{"formula": "MoSi2-type TaNi₂", "xc": "AM05", "remark": "doubtful: it includes the strain energy of another functional's geometry", "E_f [eV per atom]": -0.32}
{"formula": "CoSbO₄", "sg": "I4̄m2", "xc": "r2SCAN+rVV10", "remark": "doubtful", "magnetization M [μB/atom]": 0.29}
{"formula": "Ga₄NSb₃", "sg": "Amm2", "xc": "LDA", "electronic density of states near the Fermi level (within about 0.2 eV) [states/eV per atom]": 0.279}
{"formula": "Mn₃PO₄F₃", "sg": "R3", "xc": "PBE+U", "calculated k-mesh bandgap (can be wider than the actual bandgap, values under 0.1 eV given as 0) [eV]": 3.31}
{"formula": "MnNi₃", "sg": "P6̄m2", "xc": "r2SCAN", "remark": "doubtful", "cell volume per atom [Å³ per atom]": 11.6, "expt.": "MnNi3 (Pm-3m): volume = 11.60 Å³/atom (diffraction)"}
{"formula": "titanium dibromide (TiBr₂)", "sg": "Fm3̄m", "xc": "PBEsol", "θ_D^el [K]": 265.2}
{"formula": "Ba2Sb", "sg": "I4/mmm", "xc": "LDA (VWN)", "electronic density of states near the Fermi level (within about 0.2 eV) [states/eV per atom]": 0.717}
{"formula": "alpha-germanium(IV) nitride", "xc": "PET-OMAD-S (machine-learned potential)", "incompressibility [GPa]": 170, "expt.": "bulk modulus = 178 GPa (α)"}
{"formula": "NiCuAl₄", "sg": "Cmmm", "xc": "PBE", "calculated electronic band gap [eV]": 0.00}
{"formula": "manganese(II) telluride (MnTe)", "sg": "P6₃/mmc", "case": "-1.2% isotropic strain within the (0001) plane", "xc": "PBE", "remark": "doubtful: it relaxed to a cell whose proportions differ from the given one's by over 8%", "strain energy [meV per atom]": 1.359, "average in-plane normal stress (+ tensile, − compressive) [GPa]": -0.732}
{"formula": "rock-salt barium selenide", "sg": "Fm3̄m", "case": "pressure: 2 GPa", "xc": "AM05", "cell volume per atom [Å³ per atom]": 34.2, "expt.": "BaSe (Fm-3m) at ambient pressure: volume = 35.94 Å³/atom (diffraction)"}
{"formula": "Fe3CoNi", "sg": "Fmm2", "case": "-1.2% biaxial strain in the (100) plane", "xc": "PET-OMat-S (machine-learned potential)", "strain energy [meV per atom]": 1.120, "average in-plane normal stress (+ tensile, − compressive) [GPa]": -1.167}
{"formula": "Ti2GaAl", "sg": "P4/mmm", "case": "+4.5% uniaxial strain along [110]", "xc": "rVV10", "electronic density of states near the Fermi level (within about 0.2 eV) [states/eV per atom]": 0.867, "⟨v_F⟩ [10⁵ m/s]": 3.376}
{"formula": "RhNi₂Al₃", "sg": "P3̄m1", "xc": "SevenNet-l3i5 (machine-learned potential)", "C44 [GPa]": 30.16, "Poisson's ratio (Hill)": 0.396, "longitudinal wave velocity of the polycrystalline aggregate [km s⁻¹]": 5.700, "transverse elastic wave velocity in the polycrystal [km s⁻¹]": 2.369, "θ_D^el [K]": 342.4}
{"formula": "HfSSe", "sg": "P3m1", "xc": "LDA", "incompressibility [GPa]": 46}
{"formula": "Co4Hf4Si7", "sg": "I4/mmm", "case": "+1% uniaxial strain along [001]", "xc": "PBEsol", "electronic density of states near the Fermi level (within about 0.4 eV) [states/eV per atom]": 0.456, "strain energy [meV per atom]": 1.437, "stress along the uniaxial loading direction (positive for tension) [GPa]": 3.391}
{"formula": "Cd₃ZnSeTe₃", "sg": "R3m", "xc": "PET-OMat-S (machine-learned potential)", "E_f [eV per atom]": -0.49}
{"formula": "alpha-titanium", "sg": "P6₃/mmc", "xc": "PET-OMat-S (machine-learned potential)", "remark": "without LO-TO splitting", "highest Γ-point phonon frequency [cm^-1]": 241}
{"formula": "Mg₂LiIr₃In₂", "sg": "P4̄m2", "xc": "r2SCAN+rVV10", "calculated electronic band gap [eV]": 0.00}
{"formula": "Sr₂HfSnO₆", "sg": "I4/m", "xc": "r2SCAN", "remark": "doubtful: it includes the strain energy of another functional's geometry", "E_f [eV per atom]": -3.14}
{"formula": "HfSi₃C₄", "sg": "P3m1", "case": "pressure: 20 GPa", "xc": "r2SCAN", "hole conductivity effective mass (directional harmonic mean) [m0]": 2.357}
{"formula": "Zr₂VN₃", "sg": "C2/m", "case": "+1% isotropic strain within the (001) plane", "xc": "PBEsol", "distance from nitrogen to the furthest atom in its first coordination sphere [Å]": 2.338, "(001) out-of-plane strain [%]": -0.406}
{"formula": "ZrTe2", "sg": "P-3m1", "case": "+2% biaxial strain in the (0001) plane", "xc": "LDA", "remark": "without LO-TO splitting", "highest Γ-point phonon frequency [cm^-1]": 216}
{"formula": "cadmium(II) bromide (CdBr₂)", "case": "isolated sheet, in the unit cell of CdCl₂", "xc": "LDA", "CBM effective mass [m0]": 0.34}
{"formula": "KAu₃S₂", "sg": "C2/m", "xc": "r2SCAN", "E_f [eV per atom]": -0.39}
{"formula": "La₄Ga₂N₅", "sg": "C2/m", "xc": "PBEsol", "average Ga-site bond length (2 nearest neighbors) [Å]": 1.853}
{"formula": "GeBiSbSe4", "sg": "I-4m2", "case": "at 1.5 GPa", "xc": "PBEsol", "lattice parameter a [Å]": 5.668, "c-axis lattice parameter [Å]": 11.17, "mass per unit volume [g cm⁻³]": 6.655, "average distance from each atom to its closest neighbor [Å]": 2.776, "shortest bond length from Se to its first coordination sphere [Å]": 2.698, "distance from selenium to the furthest atom in its first coordination sphere [Å]": 2.888}
{"formula": "lithium monoarsenide (LiAs)", "sg": "P4/mmm", "xc": "WC", "electronic density of states near the Fermi level (within about 0.2 eV) [states/eV per atom]": 0.253, "⟨v_F⟩ [10⁵ m/s]": 13.33}
{"formula": "rock-salt silver(I) chloride", "sg": "Fm3̄m", "case": "+3% isotropic strain within the (110) plane", "xc": "GFN1-xTB (tight binding)", "cell volume per atom [Å³ per atom]": 22.0, "expt.": "unstrained AgCl (Fm-3m): volume = 21.33 Å³/atom (diffraction)"}
{"formula": "chromium tantalate (CrTaO₄)", "sg": "Cmmm", "xc": "PBE", "lattice parameter a [Å]": 6.519, "unit-cell edge length b [Å]": 6.640, "c-axis lattice parameter [Å]": 3.074, "mass per unit volume [g cm⁻³]": 7.411, "average distance from each atom to its closest neighbor [Å]": 1.996, "shortest bond length from Ta to its first coordination sphere [Å]": 1.985}
{"formula": "HfSn", "sg": "Pm3̄m", "xc": "WC", "remark": "doubtful: it includes the strain energy of another functional's geometry", "E_f [eV per atom]": -0.15}
{"formula": "CrMnSb₂", "sg": "P3̄m1", "xc": "PBE", "electronic density of states near the Fermi level (within about 0.2 eV) [states/eV per atom]": 0.584, "⟨v_F⟩ [10⁵ m/s]": 4.402, "spin polarisation of the electronic states near the Fermi level [%]": 11.61, "largest local spin magnetic moment μ_spin [μB]": 3.078}